optB88-vdW run on rhombohedral Ba2SrCu3As3 (space group R32), R32 order with 42% unlike pairs (remark: doubtful: it includes the strain energy of another functional's geometry) finished: energy difference ΔE with respect to the R32 arrangement having 67% dissimilar-atom pairs = -4.207 meV/atom
r2SCAN run on rhombohedral Y3Ni3Zn2N2 (space group R-3m) finished: density of electronic states g(E) within roughly 0.4 eV on either side of the Fermi level = 0.413 states/eV per atom
HSE06 run on USbSe (space group P4/nmm) finished: formation energy = -1.4 eV per atom
PBEsol run on cubic TiO (space group Fm-3m) finished: density of electronic states g(E) within roughly 0.2 eV on either side of the Fermi level = 0.597 states/eV per atom, average band velocity magnitude at EF = 5.998 10⁵ m/s, isotropic shear modulus μ (Hill approximation) = 76.63 GPa, Young's modulus (Voigt–Reuss–Hill average) = 208.7 GPa, relative energy vs. the P-62m polymorph = 263.2 meV/atom, Poisson's ratio (Hill) = 0.362
r2SCAN run on tetragonal La5InSe4 (space group I4/m) finished: theoretical bandgap = 0.0 eV
HSE06 run on tetragonal BaCrO4 (space group I4_1/a), at 2.5 GPa finished: CBM effective mass = 3.29 m₀
r2SCAN run on monoclinic Pd3Se4 (space group C2/m) finished: density of electronic states g(E) within roughly 0.2 eV on either side of the Fermi level = 0.446 states/eV per atom
PET-OMat-S (machine-learned potential) run on trigonal Cd2Zn4Se3Te3 (space group P3m1) (remark: without LO-TO splitting) finished: highest Γ-point phonon frequency = 212 cm-1
SOGGA11 run on corundum-type Ti2O3, -1.5% uniaxial strain along [1-100] finished: density of electronic states g(E) within roughly 0.2 eV on either side of the Fermi level = 0.586 states/eV per atom
r2SCAN run on tetragonal Zr5NiZn4 (space group P4/mmm), -0.8% biaxial strain in the (001) plane finished: atomic volume = 18 Å3/atom
GW (G0W0@r²SCAN) run on rhombohedral PtS2 (space group R-3m), at 8 GPa finished: theoretical minimum direct band gap = 1.728 eV
rVV10 run on monoclinic C6H4BrNO (space group P2_1/c), at 2 GPa finished: theoretical bandgap = 2.4 eV
HSE06 run on cubic Pb2FeNbO6 (space group Fm-3m), +0.8% uniaxial strain along [110] (remark: not the ground state) finished: density ρ = 8.593 g/cm^3, mean nearest-neighbour distance = 2.146 angstrom, minimum first-shell distance around Fe = 2.007 angstrom, d_max from Fe to its first coordination shell = 2.023 angstrom, mean strain normal to the load axis = -0.224 %; vs lab value: unstrained PbNb0.5Fe0.5O3 (alloy, rhombohedral perovskite, R3m): density = 8.47 g/cm³ (ceramic, 298 K, X-ray density, X-ray diffraction)
HSE06 run on monoclinic Cu2HgPbSe2Te2 (space group C2), -2% uniaxial strain along [001] finished: density of electronic states g(E) within roughly 0.2 eV on either side of the Fermi level = 0.084 states/eV per atom
PET-OMat-S (machine-learned potential) run on tetragonal Fe3Ir (space group P4/mmm), +3.6% biaxial strain in the (001) plane finished: atomic volume = 13 Å3/atom
HSE06 run on orthorhombic CrSn2 (space group Fddd) finished: atomic volume = 19 Å3/atom; vs lab value: volume = 19.60 Å³/atom (diffraction)
SevenNet-0 (machine-learned potential) run on orthorhombic CaLu3Se4 (space group Cmmm) finished: isotropic shear modulus μ (Hill approximation) = 28.31 GPa, Young's modulus (Voigt–Reuss–Hill average) = 75.33 GPa, Poisson's ratio (Hill) = 0.330, longitudinal wave velocity of the polycrystalline aggregate = 3.779 km s⁻¹, transverse wave speed cT in a polycrystalline solid = 1.902 km s⁻¹, Debye characteristic temperature from elastic data = 222.1 K
HSE06 run on orthorhombic Cs2Ag2HfS4 (space group C222), on the lattice of Cs2Na2HfS4 finished: theoretical bandgap = 2.7 eV
PBEsol run on monoclinic Ti5In2 (space group C2/m) finished: density of electronic states g(E) within roughly 0.2 eV on either side of the Fermi level = 1.051 states/eV per atom
SevenNet-0 (machine-learned potential) run on cubic NaPrRuH6 (space group F-43m) finished: atomic volume = 11 Å3/atom
MS1 run on rhombohedral InAs4Al2N7 (space group R3m) finished: theoretical bandgap = 0.0 eV
r2SCAN run on orthorhombic MnPd6In (space group Cmmm) (remark: doubtful: it includes the strain energy of another functional's geometry) finished: formation energy = -0.4 eV per atom
SevenNet-l3i5 (machine-learned potential) run on PbTi2SnO6 (space group Amm2), -1% uniaxial strain along [100] finished: atomic volume = 14 Å3/atom
MACE-MPA-0 (machine-learned potential) run on orthorhombic FeB4, +2% uniaxial strain along [010] finished: atomic volume = 7 Å3/atom; vs lab value: unstrained FeB4 (Pnnm): volume = 7.28 Å³/atom (diffraction)